Simulation summary

| Crystal | Symmetry | experimental value | Method | Volume [Å³/atom] |
|---|---|---|---|---|
| Be8Se5O3 | Cm | - | PBEsol+D3(BJ) | 12.4 |
| ordered MgSe0.5S0.5 | Fmm2 | - | r²SCAN | 30.5 |
| Si3CN4 | Pm | - | r²SCAN | 10.6 |
| TcPdO4 | P2_1/c | - | r²SCAN | 10.9 |
| Co5Al2Ga4 | Imm2 | - | GGA-PBEsol | 12.1 |
| In3AlSb4 | Amm2 | - | GGA-PBEsol | 33.2 |
| NbW | P4/nmm | - | r2SCAN+SOC | 16.8 |
| Fe6GaGe | P4/mmm | - | GGA-PBEsol | 11.3 |
| Ag4Pd2InSb | Immm | - | HSE | 18.2 |
| TaMoS4 | Amm2 | - | r2SCAN+D3(BJ) | 18.7 |
| Ag8Al | I4/mmm | - | PET-MAD-S 1.6 (machine-learned potential) | 17.2 |
| CaNi2 | P6_3/mmc | - | GGA-PBEsol | 14.8 |
| CePd2Al8 | C2/m | - | GGA-PBEsol | 17.3 |
| Sn2AgAu3In2Bi2 | P3m1 | - | r2SCAN+D3(BJ)-ATM | 27.9 |
| BeCdPb2As4 | C2 | - | PET-OMAD-S (machine-learned potential) | 26.0 |
| KAlSe2 | C2/c | - | HSE | 31.0 |
| Hf2SnS5Se | Cm | - | rVV10 | 23.9 |
| BeAg2SnTe3S | P1 | - | HSE | 27.8 |
| Ta2Mo2C3 | C2/m | - | GGA-PBEsol | 11.7 |
| TaW3N4 | C2 | - | GGA-PBEsol | 10.2 |
| ordered Mg0.125Zn0.875Se0.125Te0.875 | Pmm2 | - | HSE | 28.8 |
| Ti6CSb2 | Fm-3m | - | PET-MAD-S 1.6 (machine-learned potential) | 16.1 |
| GeSi2O6 | C2/c | - | GGA-PBEsol | 14.7 |
| Cs2ZnCl2F3 | Cmmm | - | r²SCAN | 22.8 |
| α-rubidium telluride | Pnma | - | PET-OMAD-S+D3(BJ) (machine-learned potential) | 40.9 |
| ZrTaC2 | C2/m | - | GGA-PBEsol | 11.7 |
| NbV7Pd | Imm2 | - | MACE-MPA-0 (machine-learned potential) | 14.1 |
| PdTe (palladium monotelluride) | R3m | PdTe (P63/mmc): volume 21.17 Å³/atom (diffraction) | GGA-PBEsol | 22.0 |
| Rb2Al3 | I4/mmm | - | r²SCAN | 32.3 |
| In2TeMoO8 | Cmmm | - | SevenNet-l3i5 (machine-learned potential) | 12.9 |
| SnGeSi5C3 | Cm | - | GFN1-xTB (tight binding) | 15.7 |
| Ru3OsTe4Se4 | C2/m | - | r²SCAN | 21.0 |